AlBN2 (P-6m2, no. 187) | PBE+D3 | volume per atom: 13 A^3/atom
Bi2FeAlO6 (R3), +0.75% uniaxial strain along [0001] | DFT (PBEsol) (remark: not the ground state) | volume per atom: 12 A^3/atom
zinc-blende InSb (F-43m), -1.2% uniaxial strain along [111] | DFT (PBEsol) | volume per atom: 34 A^3/atom [observed: unstrained InSb (F-43m): volume = 34.12 Å³/atom (diffraction)]
indium mononitride | r2SCAN+rVV10 | volume per atom: 16 A^3/atom [observed: volume = 15.39 Å³/atom (diffraction)]